Computed values

According to PBEsol, γ-CuCl (remark: of the electrons alone, at long wavelengths) has a n of 2.36 and an optical anisotropy Δn of 0.000. Experiment gives it a refractive index of 1.9727 (cubic, single crystal, at 589 nm, 298 K).

At the HSE06+D3 level, scheelite-type PbWO4 (I41/a) (remark: D3 may have made this false) shows a single-crystal elastic constant C33 of 96.8 GPa, a single-crystal elastic constant C44 of 26.9 GPa and a single-crystal elastic constant C66 of 43.3 GPa.

According to PBE+D3, skutterudite Ru$_4$LaP$_{12}$ has a lattice parameter a of 8.024 angstrom. Measurements on it find a = 8.056 Å (filled skutterudite, Sn flux grown).

At the r²SCAN+rVV10, corrected for spin-orbit coupling level, HgIn2S4 (Fd-3m) shows an E$_f$ of -0.66 eV per atom.

According to MS2, monazite LaPO$_4$ has an isotropic shear modulus of 51.3 GPa, a Young's modulus of a randomly oriented polycrystal of 134 GPa, an orientation-averaged Poisson's ratio of 0.303, a single-crystal elastic constant C11 of 249 GPa, a single-crystal elastic constant C12 of 74.9 GPa and a single-crystal elastic constant C13 of 71.8 GPa. Experimentally, LaPO4 (P21/c) has a shear modulus of 53 GPa (monazite), a Young's modulus of 133 GPa (polycrystal) and a Poisson's ratio of 0.28 (monazite).

At the PBEsol level, cubic perovskite TaKO$_3$ shows a mean atomic volume of 12.7 Å^3/atom. In the lab, it shows a volume of 12.69 Å³/atom (298 K, diffraction).

According to r2SCAN, chalcopyrite CuAlS2 (I-42d) has an E$_f$ of -0.97 eV per atom.

According to BEEF-vdW, cubic GdB$_6$ (Pm-3m, no. 221) has an E$_f$ of -0.46 eV per atom.

At the SCAN level, zircon-type YAsO$_4$ (I4$_1$/amd, no. 141) shows a theoretical lowest direct bandgap of 4.71 eV.

According to r²SCANh, orthorhombic ZnGeN2 (Pna21) has a theoretical bandgap of 3.13 eV. In the lab, ZnGeN2 (Pna21) shows a band gap of 3.2 eV (powder, diffuse reflectance at room temperature).

According to r2SCAN, Na2Mg(CO3)2 (R-3) has a single-crystal elastic constant C33 of 108 GPa, a single-crystal elastic constant C44 of 25.3 GPa and a single-crystal elastic constant C66 of 68.4 GPa.

According to r2SCAN, scheelite SrWO4 (I41/a) has a low-frequency dielectric constant of 8.7. In experiments on it, the static permittivity is 8.1 (scheelite, ceramic, microwave frequency).